{"compound": "Na2NiAs2", "space_group": "Cmcm", "method": "HSE06 with spin-orbit coupling", "calculated band-gap energy [eV]": 0.68}
{"compound": "Cd3K2Br8", "space_group": "#166", "method": "r²SCAN+rVV10", "magnetic moment [Bohr magnetons per atom]": 0.00}
{"compound": "Sc2Cu2Sr3O5S2", "space_group": "#139", "method": "r2SCAN", "static dielectric constant": 45.8}
{"compound": "copper monobromide-IV", "space_group": "#129", "lab value": "CuBr (F-43m): volume = 23.03 Å³/atom (diffraction)", "method": "r²SCAN+rVV10", "average volume per atom [Å³ per atom]": 21.3}
{"compound": "NiPt2Ge", "space_group": "#140", "method": "PBE", "theoretical density [g/cm3]": 15.09, "energy above the convex hull of competing phases [meV/atom]": 35, "E_coh per atom [eV atom⁻¹]": 5.19, "DOS at E_F [per eV per atom]": 0.29}
{"compound": "CoCs2O3", "space_group": "#63", "method": "r²SCAN+U", "maximum on-site magnetic moment [μ_B]": 2.84, "saturation magnetization [T]": 0.00, "energy gain of the FM state over the most stable alternative spin configuration [meV per magnetic atom]": -296}
{"compound": "OsThP", "space_group": "#129", "method": "r2SCAN", "magnetic moment [Bohr magnetons per atom]": 0.31}
{"compound": "barium metaborate (BaB2O4)", "space_group": "#5", "system": "window: 550 1000", "method": "r²SCAN+rVV10", "frequency of the most intense IR-active phonon from 550 to 1000 cm⁻¹ [cm-1]": 695, "IR intensity of the strongest mode between 550 and 1000 cm⁻¹ [km/mol per formula unit]": 218, "ΣI_IR/V (550–1000 cm⁻¹) [km/mol per Å³]": 5.95, "highest Γ-point phonon frequency without LO–TO splitting [cm-1]": 1465}